Computed values

- AgCuZnGeTe4 [I-4]: r2SCAN mean atomic volume 28.8 A^3/atom
- Mn5Pb2Al [I4/mmm]: HSE03 (remark: doubtful: it relaxed to a cell whose proportions differ from the given one's by over 8%) mean atomic volume 20.1 A^3/atom
- IrFeBi2O8 [Cmmm]: SevenNet-l3i5 (machine-learned potential) mean atomic volume 13.5 A^3/atom
- BaMoF6 [R-3]: PBEsol mean atomic volume 22.9 A^3/atom
- Hg3Zn3S4Se2 [P3m1], [11-20] axis strained uniaxially by -1.5%: PBEsol mean atomic volume 23.1 A^3/atom
- C4H12Al2B12Cl12 [P2_1/c]: r2SCAN+D3(BJ) mean atomic volume 15.3 A^3/atom; vs experiment: volume = 15.47 Å³/atom (100 K, diffraction)
- HfPtIn5 [P4/mmm]: HSE06 mean atomic volume 22.2 A^3/atom
- Cd4SSe2Te [P-4m2]: PBEsol mean atomic volume 28.7 A^3/atom
- TaWSn2S8 [P3m1]: r2SCAN+D3(BJ) mean atomic volume 20.5 A^3/atom
- NaLiCrO4 [I-4]: PBEsol+U mean atomic volume 14.9 A^3/atom
- ZrGe [Pnma], -0.75% biaxial strain in the (001) plane: PBEsol mean atomic volume 18.1 A^3/atom
- FeCo2PdNi4 [P-4m2]: EAM (force field) mean atomic volume 11.6 A^3/atom
- B2 lead monotelluride, 4.5 GPa: r2SCAN+SOC mean atomic volume 28.9 A^3/atom; vs experiment: PbTe (Fm-3m) at ambient pressure: volume = 29.18 Å³/atom (diffraction)
- Hf2ZrSnO8 [P-42m]: TPSS mean atomic volume 11.2 A^3/atom
- Sn3SeTe2 [P-3m1]: r2SCAN mean atomic volume 30.5 A^3/atom
- NpNi2 [R-3m]: PBEsol mean atomic volume 13.8 A^3/atom; vs experiment: NpNi2 (Fd-3m): volume = 14.90 Å³/atom (diffraction)
- PdB2F8 [C2/m]: rev-vdW-DF2 (remark: doubtful) mean atomic volume 12.8 A^3/atom
- Cd3Se2Te [P-3m1]: rev-vdW-DF2 mean atomic volume 24.8 A^3/atom
- TiZrCoSi2 [C2/m]: PET-OMat-S (machine-learned potential) mean atomic volume 14.9 A^3/atom
- Rb2HgSnSe4 [I-42m]: PBEsol mean atomic volume 29.9 A^3/atom
- SnSTe [I2_12_12_1]: PBEsol mean atomic volume 32.5 A^3/atom
- GeMg3O4 [R-3m]: SevenNet-0 (machine-learned potential) mean atomic volume 10.5 A^3/atom
- Cu3NiSe2S2 [Cmm2]: HSE06 mean atomic volume 20.9 A^3/atom
- C11H20N2O3 [P1]: rVV10 mean atomic volume 8.2 A^3/atom; vs experiment: volume = 8.64 Å³/atom (298 K, diffraction)
- ScFeC2 [Amm2], (001)-plane biaxial strain: +1.6%: LDA mean atomic volume 10.1 A^3/atom
- WAu5 [P-62m], +2.4% biaxial strain in the (0001) plane: PBEsol mean atomic volume 17.3 A^3/atom
- NaLaZr2O6 [R3], [1-100] axis strained uniaxially by -2.25%: PBEsol mean atomic volume 13.3 A^3/atom
- zinc-blende SiSn: PET-OMat-S (machine-learned potential) mean atomic volume 28.0 A^3/atom
- Co3Pd2 [P-3m1]: PET-OMat-S (machine-learned potential) mean atomic volume 12.8 A^3/atom
- wurtzite-stannite Ag2HgSnSe4, [001] axis strained uniaxially by -1%: PBEsol mean atomic volume 27.3 A^3/atom; vs experiment: unstrained Ag2HgSnSe4 (Pmn21): volume = 27.13 Å³/atom (diffraction)
- Ba3ScRu2O9 [P-3m1]: MACE-MPA-0 (machine-learned potential) mean atomic volume 13.8 A^3/atom
- Na4KI5 [R-3m]: HSE06 mean atomic volume 36.2 A^3/atom